Calculated properties

Compound, Symmetry, Case, Theory, Remark, Result, measured
Cu2CdTiS4 (copper cadmium titanium sulfide), I-42m, -, GGA-PBEsol, -, lowest zone-center optical phonon frequency (negative if imaginary) 58.59 cm⁻¹, -
FeSi-type RhSn, -, -, r²SCAN, -, average volume per atom 17 A^3/atom, volume = 16.92 Å³/atom (diffraction)
CoGe2NiSi2, R-3m, "(11-20) facet, slab thickness = 5.8 Å", GGA-PBE, -, density of states within about 0.2 eV of the Fermi energy 0.639 states/eV per atom, -
InBN2, P-4m2, -, PET-MAD-S 1.6 (machine-learned potential), -, average volume per atom 10 A^3/atom, -
tetragonal WSi2, I4/mmm, -, GGA-PBE, doubtful: it includes the strain energy of another functional's geometry, formation energy from the elements -0.3 eV atom⁻¹, formation enthalpy = -22 kcal/mol (C11 tetragonal)
Ga, -, "(010) film, about 12 Å thick", GGA-PBE, -, electron work function 4.4 eV, -
tin diselenide, I-42d, "(110) facet, slab thickness = 17.8 Å", r²SCAN, -, ionisation energy 6.3 eV, -
B2 CoFe, Pm-3m, "(110) facet, slab thickness = 9.9 Å", DFT-LDA, -, density of states within about 0.2 eV of the Fermi energy 0.710 states/eV per atom; spin polarisation of the electronic states near the Fermi level -58.30 %; maximum atom-resolved spin moment 2.796 μB, -
R8 germanium, R-3, -, GGA-PBE, -, lattice parameter a 10.02 Å; length of lattice vector c 5.971 Å, -
CeCuSb2 (cerium copper antimonide), P4/nmm, -, GGA-PBEsol, doubtful, density of states within about 0.2 eV of the Fermi energy 1.252 states/eV per atom, -
C15 ZrV2, Fd-3m, "Mo substituting for Zr, 1 in 8", SCAN, doubtful: it includes the strain energy of another functional's geometry, energy of substitution -0.2 eV, -
AlAs3Ga4P2, R3m, -, PET-OMat-S (machine-learned potential), -, average volume per atom 23 A^3/atom, -
tantalum trialuminide, -, "thin film exposing the (100) face, thickness t ≈ 8 Å", GGA-PBEsol, -, density of states within about 0.2 eV of the Fermi energy 0.523 states/eV per atom, -
Ba3AlAs3 (barium aluminum arsenide), Cmce, "neutral interstitial lithium atom, 28-site supercell, all Δμ = 0 relative to the elemental phases", MACE-MPA-0 (machine-learned potential), -, defect formation enthalpy ΔH_f 0.2 eV, -
Ge2NiPd3Si2, Pm, -, GGA-PBEsol, -, calculated bandgap 0.0 eV, -
MoNbSe4 (molybdenum niobium selenide), P-6m2, "bismuth-on-molybdenum substitution, 1 in every 4 substituted", PBE+D3(BJ), -, lattice parameter a 3.455 Å; length of lattice vector c 12.40 Å; mean distance between the dopant and its 6 nearest neighbours 2.783 Å; atomic volume change ΔΩ/Ω_0 4.843 %, -
CdPbO2, P4mm, "sheet, 1 layer", PBE0@PBE, doubtful, ionisation energy 5.5 eV, -
Mo2SSe2Te, P21/m, -, PET-MAD-S 1.6+D3(BJ) (machine-learned potential), -, Hill shear modulus 25.28 GPa; Young's modulus E in the Hill approximation 61.06 GPa; VRH Poisson's ratio 0.208, -
2H-tantalum disulfide, P63/mmc, "isolated sheet, thickness of 2 layers", DFT-LDA, -, density of states within about 0.2 eV of the Fermi energy 0.754 states/eV per atom, -
intermetallic RuNiCu3, I4mm, "(110) facet, slab thickness = 7.1 Å", GGA-PBEsol, -, density of states within about 0.2 eV of the Fermi energy 1.086 states/eV per atom; spin polarisation of the electronic states near the Fermi level -11.85 %; maximum atom-resolved spin moment 0.993 μB, -
AsClMgZn, P3m1, -, PBE+D3(BJ), doubtful, elastic constant C44 8.07 GPa; VRH Poisson's ratio 0.356, -
Se3TeW2, P21/m, "isolated sheet, thickness of 2 layers", HSE, -, calculated bandgap 1.5 eV, -
glaserite-type K3NaO8Se2, -, "vanadium-on-selenium substitution, 1 in every 6 substituted", GGA-PBEsol, -, energy of substitution -3.5 eV, -
V2O5, Pmmn, -, DFT-LDA, -, lattice parameter a 3.521 Å; cell length b 11.62 Å; length of lattice vector c 3.945 Å; crystal density 3.744 g/cm3; average nearest-neighbour interatomic distance 1.685 Å; minimum interatomic distance 1.587 Å, "a = 3.564, b = 11.512, c = 4.368 Å (292 K, diffraction, on the paper's own axes), density = 3.357 g/cm³ (rhombic, 291 K)"
As4PSb3, R3m, -, GGA-PBEsol, -, energy relative to the composition-weighted average of AsP and SbAs in their R3m forms 39.85 meV atom⁻¹, -
mercuric sulfate, Pmn21, "isolated sheet, 1L nanosheet", PBE+D3(BJ), -, average nearest-neighbour interatomic distance 1.601 Å; thickness between the outermost atoms 3.722 Å; lattice parameter a 5.055 Å; cell length b 6.369 Å, -
HfTiSi4 (hafnium titanium silicide), F222, "neutral vacant titanium site, cell size N_atoms = 36", GGA-PBEsol, -, density of states within about 0.4 eV of the Fermi energy 0.380 states/eV per atom, -
intermetallic PdFe3, Fm-3m, "(110) facet, slab thickness = 4.1 Å", GGA-PBE, -, total magnetic moment per atom 2.3 μB per atom, -
indium monotelluride, -, isolated sheet, HSEsol, -, ionisation energy 5.9 eV, -
Sb4PTe5, -, "sheet, far pair", r²SCAN, doubtful, electron work function 5.3 eV, -
CdZnSe2 (cadmium zinc selenide), P3m1, "(11-20) facet, slab thickness = 8.3 Å", GGA-PBE, doubtful: it includes the strain energy of another functional's geometry, E_surf 0.2 J/m^2, -
WMoB4 (tungsten molybdenum boride), R3m, -, DFT-LDA, -, lattice parameter a 2.981 Å; length of lattice vector c 20.76 Å, -